We ran r2SCAN meta-GGA on the (101) facet of monoclinic Tl₃ErSe₃ [P2₁/m, no. 11] and found that its surface energy per unit area is 0.13 J/m2. Experiment gives CaNb2O4 (Pbcm) a volume of 12.55 Å³/atom (diffraction). We ran r2SCAN+rVV10 on CaNb2O4 [Pbcm] and found that its mean atomic volume is 12.5 Å^3/atom. When the (30-32) surface of hexagonal Pd2Ge [P-62m] is calculated with r2SCAN meta-GGA, the work function φ is 4.65 eV. We ran r2SCAN meta-GGA on tetragonal MnAl₃ [I4/mmm, no. 139] and found that its RMS Fermi velocity v_F,rms is 4.78 10⁵ m/s, its plasma energy along the a direction is 4.27 eV, its plasma frequency along the b axis is 4.27 eV and its c-axis plasma frequency is 3.36 eV.